DFT results

Task: estimate the HSE result for Sn2TeSe2 [No. 71].
Answer: calculated band gap 0.00 eV

Q: What does HSE give for calcium platinum silicide (CaPtSi) [No. 198]?
A: The calculated band gap is 0.00 eV.

Task: estimate the HSE result for La2PuO6 [Immm].
Answer: calculated band gap 1.79 eV

Q: What does r²SCAN give for Hf3Co2Ir [P4/mmm]?
A: The calculated band gap is 0.00 eV.

Task: estimate the r²SCAN result for intermetallic Tm2Au2Sn [No. 136] (remark: 4f levels left out).
Answer: calculated band gap 0.00 eV

Task: estimate the HSE result for NpSn2F8 [C2/m].
Answer: calculated band gap 3.31 eV

Q: What does r²SCAN give for SrMgCu2Zn [Imm2]?
A: The calculated band gap is 0.00 eV.

Task: estimate the HSE result for intermetallic Rb2LiAlBi2 [No. 72].
Answer: calculated band gap 1.15 eV

Q: What does HSE give for calcium carbonate (CaCO3) [No. 40]?
A: The calculated band gap is 6.62 eV.

Q: What does HSE give for indium tin telluride (In2SnTe4) [No. 82]?
A: The calculated band gap is 0.70 eV.

Task: estimate the HSE result for sodium bis(oxalate)borate (NaBC4O8) [No. 63].
Answer: calculated band gap 5.41 eV

Task: estimate the GW (G0W0 from r2SCAN) result for Sr2ZnN2 [I4/mmm].
Answer: calculated band gap 1.98 eV

Task: estimate the r²SCAN result for zirconium ruthenium arsenide (Zr6RuAs2) [No. 189].
Answer: calculated band gap 0.00 eV

Q: What does HSE give for silver mercury vanadium oxide (AgHgVO4) [No. 5]?
A: The calculated band gap is 2.79 eV.

Task: estimate the HSE result for lithium lead yttrium telluride (LiPb2YTe4) [No. 10].
Answer: calculated band gap 1.31 eV

Task: estimate the HSE result for Ba3ZnSb2O9 [P-3m1].
Answer: calculated band gap 1.93 eV

Q: What does HSE give for potassium iridium chloride (K2IrCl6) [No. 225]?
A: The calculated band gap is 0.88 eV.

Q: What does HSE give for sodium indate (NaInO2) [No. 166]?
A: The calculated band gap is 3.59 eV.
Experiment gives it a band gap of 3.9 eV (rhombohedral delafossite, powder, diffuse reflectance spectroscopy).

Task: estimate the HSE result for thorium copper antimonide (ThCuSb) [No. 187].
Answer: calculated band gap 0.00 eV

Q: What does HSE give for yttrium scandium phosphide (YScP2) [No. 166]?
A: The calculated band gap is 0.00 eV.

Q: What does HSE give for VB4O7 [No. 63]?
A: The calculated band gap is 3.72 eV.

Task: estimate the HSE result for potassium lithium strontium chloride (K2LiSrCl5) [No. 36].
Answer: calculated band gap 6.54 eV

Q: What does HSE give for Cs2FeCr(CN)6 [No. 225]?
A: The calculated band gap is 1.76 eV.

Q: What does HSE give for potassium calcium technetium oxide (K3Ca2TcO6) [No. 12]?
A: The calculated band gap is 1.77 eV.